| Crystal | Space group | Case | measured | Method | Volume [Å^3/atom] |
|---|---|---|---|---|---|
| MnTa$_2$Ti$_2$ | Fmmm, #69 | - | - | PBEsol | 16 |
| ZrAl | P$\bar{3}$m1, #164 | - | - | r2SCAN | 20 |
| AuKRbAs | Ama2, #40 | - | - | PBEsol | 30 |
| CoNb$_2$ | I4/mcm, #140 | -1.5% (110) biaxial strain | - | HSE06 | 15 |
| ZnHf$_2$N | P6$_3$/mmc, #194 | under 6 GPa | - | r2SCAN+SOC | 15 |
| CrB-type VB | - | +2.4% (100) biaxial strain | unstrained VB (Cmcm): volume 9.16 Å³/atom (295 K, diffraction) | optB88-vdW | 9 |
| InLuSb$_2$O$_8$ | Cm, #8 | - | - | PBEsol | 15 |
| CuAgCoBr4 | I-4 | - | - | SOGGA | 26 |